compound & space group & case & measured & functional & remark & result \\
\hline
Pt$_2$GaSi & P2$_1$/m, No. 11 & (001) face, 18.7 Å thin film & - & MS1 & doubtful: it includes the strain energy of another functional's geometry & surface formation energy 1.41 J/m2 \\
NbMoS$_3$Se & Cm, No. 8 & P-on-Se substitution (P$_{Se}$) (next to 3 Mo), 1 out of 6 & - & HSE06+D3(BJ) & - & DOS within ~0.4 eV of E$_F$ 0.239 states/eV per atom; spin polarization ratio near the Fermi energy 25.21 %; total magnetic moment per cell 1.069 Bohr magnetons; maximum spin magnetic moment on a single atom 0.274 Bohr magnetons \\
In$_2$Ga$_2$P$_3$As & P3m1, No. 156 & (11-20) face, 8.0 Å thin film & - & HISS & - & theoretical bandgap energy 2.45 eV \\
FePt$_5$Zn$_4$ & P4/mmm, No. 123 & - & - & HSE12 & - & net magnetization 0.39 Bohr magnetons per atom \\
MgMnC$_2$O$_6$ & R-3, No. 148 & neutral missing Mn atom (V$_{Mn}$), 40-atom simulation cell & - & r²SCAN & - & theoretical maximum bandgap in the neighbourhood of the Fermi energy 1.675 eV; theoretical energy gap between occupied and unoccupied states 0.000 eV \\
Ga$_5$NAs$_4$ & Imm2, No. 44 & neutral missing Ga atom (V$_{Ga}$) (next to 1 N), 30 atoms per supercell, pure elements as reference & - & GGA-PBEsol & - & formation energy 3.03 eV \\
Ga$_6$Al$_3$As$_5$TeSb$_3$ & Cm, No. 8 & near configuration & - & r²SCAN+D3(BJ)-ATM & doubtful: the cells may differ in a second way, such as a distortion that only some of them made, so their differences needn't come from the stated change & defect pairing energy (negative when pairing is favourable) 0.233 eV \\
Fe2Al & I41/amd & (110) surface, 7.6 Å film & - & GGA-PBEsol & - & surface formation energy 2.48 J/m2 \\
PdZn$_5$ & P-62m, No. 189 & - & - & GGA-PBEsol & - & E$_f$ -0.25 eV atom⁻¹ \\
Ga$_2$Si$_2$O$_7$ & C2/m, No. 12 & Zn-on-Ga substitution (Zn$_{Ga}$), 1 out of 8 & - & WC & - & total magnetic moment per cell 0.991 Bohr magnetons; maximum spin magnetic moment on a single atom 0.106 Bohr magnetons \\
BaSrCa$_2$Sb$_2$O & I4mm, No. 107 & S-on-O substitution (S$_{O}$), 1 out of 5 & - & HSE & - & theoretical maximum bandgap in the neighbourhood of the Fermi energy 1.250 eV; theoretical energy gap between occupied and unoccupied states 1.250 eV \\
In4Ga2P3Sb3 & P1 & neutral Ga vacancy (next to 3 P and 1 Sb), 36-atom cell & - & r²SCAN & - & mean outward NN displacement Δr around the defect -0.509 Å; maximum atomic displacement in the host lattice 2.251 Å \\
Ge4C & R-3m & (11-20) surface, 5.6 Å film & - & r²SCAN & - & surface formation energy 0.70 J/m2 \\
Sr3V2O8 & R-3m & As substituting for O (2-fold site), 1 in 16 & undoped Sr3V2O8 (R-3m): band gap = 3.45 eV (powder, 295 K, UV-visible diffuse reflectance) & EV93 & doubtful: the cell's symmetry or starting geometry may have kept it from a lower structure & theoretical maximum bandgap in the neighbourhood of the Fermi energy 1.554 eV; theoretical energy gap between occupied and unoccupied states 0.000 eV \\
Zn$_3$SeTe$_2$ & Pmm2, No. 25 & Bi-on-Te substitution (Bi$_{Te}$) (site 2 of 3), 1 out of 8 & - & PBEsol+D3(BJ) & doubtful: it includes the strain energy of another functional's geometry & substitution energy 1.89 eV \\
SrNiF$_4$ & Cmc2$_1$, No. 36 & (010) face, 21.5 Å thin film & - & r²SCAN+rVV10 & not the ground state & maximum spin magnetic moment on a single atom 1.763 Bohr magnetons \\